Simulation summary

rhombohedral ordered In₀.₅GaAl₀.₅S₃ [R3, #146]
functional: DFT-PBEsol
mean atomic volume: 19 Å^3/atom

rhombohedral strontium magnesium bromide (SrMgBr₄) [R-3m, #166]
functional: DFT-PBE
remark: without LO-TO splitting
ω_max(Γ): 252 1/cm

EuRh2Sn4 [Cmcm]
functional: PBE+U
unit cell dimension a: 16.57 Å
lattice parameter b: 6.437 Å
c: 6.004 Å

alpha-OSn [P4/nmm, #129]
functional: rVV10
c33: 33.20 GPa
c44: 23.55 GPa

cubic sodium strontium niobium sulfide (NaSr₂NbS₆) [Fm-3m, #225]
functional: DFT-PBEsol
calculated band gap Eg: 0.0 eV

trigonal AlAsIn₂P₂ [P3m1, #156]
functional: DFT-PBE
c13: 32.29 GPa
c33: 122.2 GPa
c44: 29.51 GPa

Fe2AsI, sheet, +1% uniaxial strain in its plane, at right angles to a shortest lattice vector
functional: rVV10
calculated band gap Eg: 0.0 eV

Ga2TeSe [R3m], -3.6% biaxial strain in the (0001) plane
functional: r2SCAN+D3(BJ)
min. optical phonon freq. at Γ (imag. as negative): 55.90 1/cm

orthorhombic lead yttrium indium selenide (Pb₂YInSe₅) [Cmc2₁, #36]
functional: DFT-r2SCAN
hole effective mass mh* harmonically averaged over directions: 1.000 m₀

SiGe [P3m1], -3% biaxial strain in the (11-20) plane
functional: MACE-MPA-0 (machine-learned potential)
strain energy: 20.61 meV atom⁻¹
⟨σ∥⟩ (tension positive): -5.184 GPa

anti-NiAs-type NNb, +3% uniaxial strain along [0001]
functional: DFT-r2SCAN
calculated band gap Eg: 0.0 eV
lab value: unstrained NNb (Fm-3m): band gap = 0 eV (a metal, no gap)

monoclinic titanium tin selenide (TiSnSe₄) [P2/m, #10]
functional: optB88-vdW
formation energy from the elements: -0.7 eV/atom

monoclinic ordered SbP₀.₅As₁.₅Ga [Pm, #6]
functional: DFT-r2SCAN
hole effective mass mh* harmonically averaged over directions: 0.448 m₀

orthorhombic C₂GaGeRe₄Y₂ [Amm2, #38]
functional: PET-OMat-S (machine-learned potential)
bulk elastic modulus: 185 GPa

NaYF4 [R-3m], +1.5% uniaxial strain along [0001]
functional: GW (G0W0 from PBE)
calculated band gap Eg: 10.1 eV

hcp Cu
functional: CHGNet 0.3.0 (machine-learned potential)
remark: without LO-TO splitting
ω_max(Γ): 180 1/cm

rhombohedral ordered Ga₀.₇₅Al₀.₂₅P [R3m, #160]
functional: SevenNet-0 (machine-learned potential)
mean atomic volume: 21 Å^3/atom

tetragonal strontium yttrium gallium oxide (SrYGaO₄) [I4mm, #107], at 12 GPa
functional: DFT-PBE
change in cell volume: -7.046 %

orthorhombic cobalt aluminum oxide (Co₂AlO₄) [Imma, #74]
functional: DFT-PBEsol
remark: not the ground state
magnetization M: 0.4 μB/atom

trigonal Se, +4.5% shear strain between [1-100] and [0001]
functional: DFT-HSE06
calculated Eg (direct): 1.036 eV
lab value: unstrained Se (P3221): smallest direct gap = 1.95 eV (at an unstated temperature)

orthorhombic ordered Ta₀.₅Nb₀.₅Mo [Pmmm, #47]
functional: DFT-PBE
vt (polycrystal): 2.558 km/s
Debye temperature (elastic): 333.3 K

tetragonal ordered HfSn₀.₅Si₀.₅O₄ [I-4m2, #119]
functional: DFT-PBE
calculated Eg (direct): 3.357 eV

rock-salt InAs [Fm-3m]
functional: DFT-PBEsol
electronic DOS in a window of about ±0.2 eV centered on the Fermi energy: 0.606 states/eV per atom
average band velocity magnitude at EF: 8.295 10⁵ m/s

rhombohedral indium gallium zinc oxide (InGaZnO₄) [R3m, #160], +2.4% biaxial strain in the (0001) plane
functional: DFT-PBE
strain along the (0001) plane normal: -2.288 %

CdI2-type PtSe₂
functional: PBE+D3(BJ)
mean atomic volume: 20 Å^3/atom
lab value: volume = 20.18 Å³/atom (diffraction)

orthorhombic BrHgPSr [Pmm2, #25], -1% uniaxial strain along [010]
functional: r2SCAN+D3(BJ)
remark: doubtful
orientationally averaged electronic relative permittivity εr,∞: 7.170
directionally averaged long-wavelength refractive index: 2.678

tetragonal ordered Ba₀.₈Ca₀.₂O [I4/mmm, #139]
functional: rigid-ion Morse (force field)
mean atomic volume: 19 Å^3/atom

tetragonal Cl₂Cs₂F₄W [P4/mmm, #123]
functional: DFT-PBEsol
electronic DOS in a window of about ±0.2 eV centered on the Fermi energy: 0.924 states/eV per atom

rhombohedral GeTe, at 2 GPa
functional: SevenNet-l3i5 (machine-learned potential)
mean atomic volume: 27 Å^3/atom
lab value: GeTe (Fm-3m) at ambient pressure: volume = 26.81 Å³/atom (diffraction)

monoclinic aluminum chloride (AlCl₃) [C2/m, #12], +1% uniaxial strain along [010], other dimensions held
functional: PBE0
calculated band gap Eg: 7.3 eV

zinc-blende AsGa [F-43m, #216], +1.5% biaxial strain in the (001) plane, other dimensions held
functional: Tersoff (force field)
strain energy: 5.258 meV atom⁻¹
⟨σ∥⟩ (tension positive): 2.404 GPa

fcc Ru
functional: AM05
mean atomic volume: 13 Å^3/atom
lab value: Ru (P63/mmc): volume = 13.55 Å³/atom (diffraction)